DFT results

When BaSrZnWO6 (Fm-3m) is measured, the band gap is 3.5 eV (powder, 295 K, diffuse reflectance). HSE06 gives BaSrZnWO6 (F-43m) a theoretical least direct gap of 4.58 eV.

HSE06+D3 gives PbGe2I6 (P-31m, no. 162) a theoretical least direct gap of 2.58 eV, a theoretical band gap with spin-orbit coupling of 2.15 eV, a density of 5.68 g/cm³ and an energy above competing phases of 9 meV/atom.

HSE06+D3 predicts that RbLiTe (P4/nmm, no. 129) has a theoretical least direct gap of 3.48 eV, a density of 4.13 g/cm³ and an energy above competing phases of -75 meV/atom.

HSE06 predicts that InSbS4 (P2/m) has a theoretical least direct gap of 1.48 eV.

r²SCAN gives Ca3GaAs3 (Pnma, no. 62) a theoretical least direct gap of 0.74 eV.

r²SCAN predicts that Ra3MoO6 (Fm-3m, no. 225) has a theoretical least direct gap of 2.46 eV.

r2SCANh gives KTbZnTe3 (Cmcm, no. 63) (remark: 4f levels left out) a theoretical least direct gap of 2.24 eV and a theoretical band gap with spin-orbit coupling of 2.01 eV.

HSE06 gives La6IrO12 (R-3) a theoretical least direct gap of 2.29 eV.